rutile titanium dioxide / GGA-PBEsol (remark: doubtful) / static dielectric constant κ 446.7 [experiment: static permittivity = 100 (rutile, static)]
Sn2HfGeN4 (Cm) / PET-OMat-S (machine-learned potential) / lowest zone-center optical phonon frequency (negative if imaginary) 68.75 cm-1
CsCl-type CuZr, -1% uniaxial strain parallel to [110] / GGA-PBEsol / density of electronic states g(E) within roughly 0.2 eV on either side of the Fermi level 1.337 states/eV per atom / mean magnitude of the group velocity on the Fermi surface 3.072 10⁵ m/s / strain energy 0.055 meV per atom / uniaxial stress (+ tensile, − compressive) -0.505 GPa
AsGa3N4 (P3m1) / PBE0@PBE / calculated direct gap E_g,dir 1.791 eV
Ba2ScNbO6 (Fm-3m), on the lattice of Ba2YNbO6 / GGA-PBE / lowest zone-center optical phonon frequency (negative if imaginary) -71.03 cm-1 / average high-frequency dielectric constant 5.204 / mean long-wavelength refractive index 2.281 / linear birefringence (e-ray index minus o-ray index) 0.000
Zn3S2Se (I-4m2), -1% biaxial strain in the (001) plane / PET-OMAD-S (machine-learned potential) / atomic volume 20.1 Å3/atom
Sc4YN5 (R-3m) / GGA-PBEsol / E_form -2.02 eV/atom
wurtzite aluminum antimonide, sheared by +1.5% between the [11-20] and [0001] axes / HSE06@PBE / calculated direct gap E_g,dir 1.581 eV [experiment: unstrained AlSb (F-43m): smallest direct gap = 2.22 eV (300 K, optical)]
Cd₃B₂Si₃C₂ (P-6m2, No. 187) / SCAN / density of electronic states g(E) within roughly 0.2 eV on either side of the Fermi level 0.227 states/eV per atom
gamma-silicon nitride, at a pressure of 15 GPa / SevenNet-0+D3(BJ) (machine-learned potential) / enthalpy relative to the P63/m phase -77.34 meV per atom
Co₂Cu₂InAl (P-6m2, No. 187) / GGA-PBE / lattice parameter a 4.247 Å / c-axis lattice parameter 5.185 Å / density 7.928 g cm⁻³ / average nearest-neighbor distance 2.435 Å
monoclinic ZrO2 (P21/c) / r2SCAN+rVV10 / atomic volume 11.7 Å3/atom [experiment: volume = 11.70 Å³/atom (diffraction)]
PdRu₃Ge₂Si₂ (Pm, No. 6) / GGA-PBEsol / atomic volume 14.1 Å3/atom
In₂SeS (P6₃mc, No. 186) / PBE+D3(BJ) / bulk modulus 28 GPa
In₂PSb (P-4m2, No. 115) / PET-OMAD-S (machine-learned potential) / bulk modulus 51 GPa
Zn₂Sn₃O₈ (C2/m, No. 12) / PBE0@PBE / calculated direct gap E_g,dir 3.952 eV
BSb (boron antimonide), nanosheet / r²SCAN / work function φ 3.97 eV
Cs2MnS2 (Ibam), +0.75% uniaxial strain along [001] / PET-OMat-S+D3(BJ) (machine-learned potential) / atomic volume 32.4 Å3/atom [experiment: unstrained Cs2MnS2 (Ibam): volume = 33.54 Å³/atom (diffraction)]
LaAlO₃ (lanthanum aluminate) (P3m1, No. 156) / HSEsol / calculated direct gap E_g,dir 3.071 eV [experiment: LaAlO3 (R-3c): band gap = 5.6 eV (single crystal, optical measurement)]
Mo₄S₅Se₃ (P3m1, No. 156) / PBE+D3(BJ) / atomic volume 18.1 Å3/atom
MgSiSb2 (I-42d) / GGA-PBEsol / density 4.094 g cm⁻³ / average nearest-neighbor distance 2.642 Å / lattice parameter a 6.389 Å / c-axis lattice parameter 11.76 Å / mean distance between the antimony site and the 4 closest atoms 2.700 Å
PtPdCo2Ge4 (Pm) / r²SCAN (remark: doubtful: it includes the strain energy of another functional's geometry) / E_form -0.25 eV/atom
HfSn₃S₈ (C2/m, No. 12) / MACE-MPA-0+D3(BJ) (machine-learned potential) / atomic volume 22.1 Å3/atom
SnSiO₄ (Pmma, No. 51), at a pressure of 4.5 GPa / GGA-PBE / atomic volume 21.7 Å3/atom